First-principles data

Within r2SCAN+D3(BJ), LaPtI in P-3m1 (+2.25% biaxial strain in the (0001) plane, other dimensions held) is found to have a lowest optical phonon at the zone centre (negative if imaginary) of 38.68 cm⁻¹.
TlSbTe<sub>2</sub> in R3m was studied in PET-OMat-S (machine-learned potential), where its lowest optical phonon at the zone centre (negative if imaginary) equals 29.04 cm⁻¹.
Within r²SCAN, ordered AgTe<sub>0.5</sub>S<sub>0.5</sub> in Cmc2<sub>1</sub> is found to have a theoretical band gap of 0.00 eV.
GaPdBa in P-6m2 was studied in vdW-DF3-opt1, where its density of states within about 0.2 eV of the Fermi level equals 0.809 states/eV per atom and its mean Fermi velocity equals 4.370 10⁵ m/s.
Within Stillinger-Weber (force field), ZnCd<sub>5</sub>S<sub>2</sub>Te<sub>4</sub> in P3m1 is found to have a volume of 29.8 Å³/atom.
Within r²SCAN, ordered Mg<sub>0.4</sub>Cd<sub>0.6</sub>Te in I-4m2 is found to have a lattice constant a of 4.622 Å, a lattice constant c of 32.45 Å, a density of 4.905 g/cm³, a mean distance to the nearest neighbour of 2.815 Å, a shortest distance from Cd to its first shell of neighbours of 2.837 Å and a longest distance from Cd to its first shell of neighbours of 2.842 Å.
Within rev-vdW-DF2, Rh3In in Pm-3m is found to have a volume of 15.2 Å³/atom.
Within LDA, InVSbF<sub>6</sub> in P3 ((0001) biaxial strain, ε = +2%) is found to have a net moment of 0.33 μB/atom.
InZnSr<sub>4</sub> in P4/mmm was studied in PBEsol, where its energy of formation equals -0.22 eV/atom.
Within BEEF-vdW, ZrSe<sub>2</sub> in Pbca is found to have a volume of 23.7 Å³/atom.
Within r²SCAN, LiLa2CuO2Se2 in P-4m2 is found to have a lowest optical phonon at the zone centre (negative if imaginary) of 65.36 cm⁻¹, a mean electronic relative permittivity of 6.177, a long-wavelength refractive index (mean over directions) of 2.485 and a birefringence (extraordinary less ordinary index) of -0.122.
ZnLi<sub>2</sub>F<sub>4</sub> in I4/mmm was studied in PBEsol, where its volume equals 11.9 Å³/atom.
Within HLE17, TaAlPbSrO<sub>6</sub> in F-43m (remark: doubtful) is found to have a mean electron mass of 1.32 m_e.
Within PET-OMAD-S (machine-learned potential), IrZrSi in Pnma is found to have an energy of formation of -1.17 eV/atom.
2H-WSe<sub>2</sub> (0.5 GPa) was studied in r2SCAN+D3(BJ) (remark: without LO-TO splitting), where its top optical phonon equals 312 cm-1. Measurements on WSe2 (P63/mmc) at ambient pressure find a highest zone-centre phonon of 310 cm⁻¹ (resonant Raman scattering).
Within HSE06, ordered CsLiCdTe<sub>1.5</sub>Se<sub>0.5</sub> in C2 is found to have a density of 4.819 g/cm³, a mean distance to the nearest neighbour of 2.977 Å, a lattice constant a of 6.512 Å, a lattice constant b of 15.70 Å, a lattice constant c of 6.514 Å and a β of the conventional cell of 90.45 °.
Within vdW-DF2, Nb<sub>2</sub>CSi in Imm2 is found to have an energy of formation of -0.05 eV/atom.
Within PET-OMAD-S+D3(BJ) (machine-learned potential), YHTeSe in Pm is found to have a bulk modulus of 24 GPa.
VTi2Se4Te2 in C2/m was studied in r2SCAN+rVV10, where its lowest optical phonon at the zone centre (negative if imaginary) equals 93.93 cm⁻¹.
Sn<sub>2</sub>PtCdO<sub>6</sub> in Cmmm (6 GPa) was studied in r²SCAN, where its lowest optical phonon at the zone centre (negative if imaginary) equals 74.20 cm⁻¹.
CdO in Fm-3m was studied in LDA (VWN), where its theoretical band gap equals 0.00 eV. As measured, it has an optical gap of 2.5 eV (direct).
AgScGeO4 in I-4, no. 82 was studied in SevenNet-l3i5 (machine-learned potential), where its volume equals 17.0 Å³/atom.
Co<sub>5</sub>FeGe<sub>2</sub> in I4/mmm was studied in PBEsol, where its bulk modulus equals 214 GPa.
Within PBEsol, Os<sub>3</sub>V<sub>2</sub> in I4/mmm is found to have an energy of formation of -0.06 eV/atom.
CuYSe<sub>2</sub> in Pnma was studied in PBEsol, where its volume equals 22.5 Å³/atom.
BiAgOSe in P4/nmm ((110) biaxial strain, ε = +1.5%) was studied in LDA, where its lowest optical phonon at the zone centre (negative if imaginary) equals 27.64 cm⁻¹.
Within HSE06, CuSr<sub>2</sub>O<sub>3</sub> in Immm is found to have a volume of 14.5 Å³/atom. In experiments on it, the volume is 14.54 Å³/atom (diffraction).
Within MACE-MPA-0 (machine-learned potential), alpha-Ti<sub>3</sub>Au in Pm-3m is found to have a volume of 16.8 Å³/atom. As measured, Ti3Au (Pm-3m) has a volume of 17.83 Å³/atom (diffraction).
CrCu5 in P4/mmm was studied in r2SCAN+rVV10 (remark: not the ground state; doubtful), where its density of states within about 0.2 eV of the Fermi level equals 0.500 states/eV per atom.
Within PET-OMat-S (machine-learned potential), Cu2Ga2SeTe3 in C2 is found to have a bulk modulus of 50 GPa.
MgLaPt2Al2 in P-3m1 was studied in mBEEF, where its density of states within about 0.2 eV of the Fermi level equals 0.530 states/eV per atom.
Li<sub>2</sub>Po in Fm-3m was studied in optPBE-vdW, where its volume equals 25.3 Å³/atom.